At the PBE level, CdZnS2 in Ima2 (-3% biaxial strain in the (100) plane) shows a volume of 22.3 Å³/atom.
At the PBE level, Cu₂NiSe₃ in #187 shows a volume of 19.9 Å³/atom.
At the rev-vdW-DF2 level, ScB2N3 in P63/mmc shows a volume of 11.2 Å³/atom.
At the rigid-ion Morse (force field) level, TiSi₂O₆ in #21 (at p = 12 GPa) shows a volume of 14.2 Å³/atom.
At the Stillinger-Weber (force field) level, Hg₂Zn₅S₆Te in #160 ((0001) biaxial strain, ε = -1%) shows a volume of 22.4 Å³/atom.
According to MACE-MPA-0 (machine-learned potential), Ga₂NBr in #160 (at p = 1 GPa) has a volume of 20.7 Å³/atom.
According to PBE, Fe₂PtPdNi₈ in #10 ((001) biaxial strain, ε = +3%) has a volume of 12.4 Å³/atom.
According to PET-OMat-S+D3(BJ) (machine-learned potential), KBaI₃ in #148 has a volume of 50.7 Å³/atom.
At the PBE level, Al2NP in P-4m2 shows a volume of 15.1 Å³/atom.
According to rev-vdW-DF2, ordered Sn₀.₇₅Ge₀.₂₅O in #12 (uniaxial [001] strain of -1.5%) has a volume of 17.0 Å³/atom.
At the PBE level, KBiHf₂O₆ in #123 shows a volume of 14.2 Å³/atom.
According to PBEsol, ordered PbHf₀.₅Zr₀.₅O₃ in #99 ((100) biaxial strain, ε = +1%) has a volume of 14.5 Å³/atom.
According to GFN1-xTB (tight binding), Co₂PtNiSi₄ in #6 ((001) biaxial strain, ε = -0.5%) (remark: doubtful: it relaxed to a cell whose proportions differ from the given one's by over 8%) has a volume of 13.6 Å³/atom.
According to LDA, B2 CoFe in Pm-3m has a volume of 10.6 Å³/atom. When it is measured, the volume is 11.66 Å³/atom (diffraction).
According to PBEsol, Ga₄Al₂PAs₅ in #8 ((100) biaxial strain, ε = +1.5%) has a volume of 22.8 Å³/atom.
At the LDA level, GaAl₂ in #164 ((0001) biaxial strain, ε = +2.4%) (remark: doubtful: the k-mesh, or the interpolation on it, may be too coarse) shows a volume of 16.3 Å³/atom.
At the r2SCAN level, MgCuO₂ in #141 shows a volume of 9.5 Å³/atom.
According to PET-OMat-S (machine-learned potential), rocksalt LaSb in #225 ((001) biaxial strain, ε = +0.5%) has a volume of 35.4 Å³/atom. Experiment gives unstrained LaSb (Fm-3m) a volume of 33.93 Å³/atom (diffraction).
According to PBEsol, TiCoCu₂ in #99 has a volume of 12.1 Å³/atom.
According to PBE, Hf₃ZrCN₃ in #107 has a volume of 12.1 Å³/atom.
According to LDA, GeSi2N4 in R3m (+1.2% biaxial strain in the (11-20) plane) has a volume of 8.9 Å³/atom.
At the PET-OMat-S (machine-learned potential) level, VSnS4 in Cmmm shows a volume of 21.0 Å³/atom.
At the r2SCAN level, cotunnite (PbCl₂) ((001) biaxial strain, ε = +4.5%) shows a volume of 27.9 Å³/atom. As measured, unstrained PbCl2 (Pnma) has a volume of 25.91 Å³/atom (diffraction).
According to LDA, ordered Ge₀.₂₅Si₀.₇₅ in #115 ((100) biaxial strain, ε = +3%) has a volume of 21.0 Å³/atom.
At the GFN1-xTB (tight binding) level, Ti₂CN in #166 ((0001) biaxial strain, ε = +2%) shows a volume of 9.7 Å³/atom.
According to PET-MAD-S 1.6 (machine-learned potential), ordered LiBa₀.₅Sr₀.₅Br₃ in #123 has a volume of 27.0 Å³/atom.
According to optB88-vdW, PtMoSe3Te in P3m1 has a volume of 23.3 Å³/atom.
At the MACE-MPA-0 (machine-learned potential) level, ordered In₀.₅Ga₂.₅N₂As in #8 (uniaxial [010] strain of -3%) shows a volume of 15.6 Å³/atom.
At the PBE level, PdAuAl₄ in #166 (at p = 5 GPa) shows a volume of 17.3 Å³/atom.
At the PBEsol level, Na2ZnGeO4 in P-3m1 shows a volume of 13.3 Å³/atom. When Na2ZnGeO4 (Pc) is measured, the volume is 13.26 Å³/atom (diffraction).
At the PET-OMat-S (machine-learned potential) level, ordered PbHf₀.₅Zr₀.₅S₃ in #25 shows a volume of 26.2 Å³/atom.
At the PBE+U level, Fe₂CrO₄ in #74 shows a volume of 11.2 Å³/atom.